Calculated properties

Within rVV10, V4Se7S [P3m1, trigonal] is found to have a V/N of 20.5 A^3/atom. Within MACE-MPA-0+D3(BJ) (machine-learned potential), Cd4SiGeSe8 [Amm2] is found to have a V/N of 27.7 A^3/atom. Within SevenNet-l3i5 (machine-learned potential), Nd2CuZn4Ga3 [P-4m2, tetragonal] is found to have a V/N of 18.9 A^3/atom. Y2ScRh3 [P4/mmm, tetragonal] was studied in r2SCAN meta-GGA, where its V/N equals 18.8 A^3/atom. LaMoO4 [C2/c, monoclinic] was studied in PET-OMat-S (machine-learned potential), where its V/N equals 14.0 A^3/atom. Within SevenNet-0+D3(BJ) (machine-learned potential), MgCdZn2Si2O8 [Pm, monoclinic] is found to have a V/N of 9.6 A^3/atom. Ge8Se2TeS5 [Cm, monoclinic] was studied in DFT (PBEsol), where its V/N equals 21.4 A^3/atom. Within optPBE-vdW, LaCN2F [P2_1/m, monoclinic] is found to have a V/N of 13.7 A^3/atom. Au5Ag4Zn [P4/mmm] was studied in DFT (PBEsol), where its V/N equals 16.5 A^3/atom. Y2ScTe2 [P4/mbm, tetragonal] was studied in r2SCAN meta-GGA, where its V/N equals 26.6 A^3/atom. Within r2SCAN meta-GGA, dipotassium hexafluorozirconate [C2/c, monoclinic] is found to have a V/N of 14.4 A^3/atom. In the lab, it shows a volume of 14.49 Å³/atom (295 K, diffraction). NiWP2 [P6_3/mmc, hexagonal] was studied in r2SCAN+rVV10, where its V/N equals 13.3 A^3/atom. Within DFT (PBEsol), iron(II) diphosphate [C2/m, monoclinic] is found to have a V/N of 10.9 A^3/atom. Experimentally, Fe2P2O7 (P21/c) has a volume of 10.37 Å³/atom (296 K, diffraction). HfZr2Ga2 [P4/mbm] was studied in r2SCAN-L, where its V/N equals 19.6 A^3/atom. Within r2SCAN meta-GGA, Pd6CuAl2 [Fmmm, orthorhombic] is found to have a V/N of 14.1 A^3/atom. YFe2BSi [I4mm, tetragonal] was studied in r2SCAN meta-GGA, where its V/N equals 13.4 A^3/atom.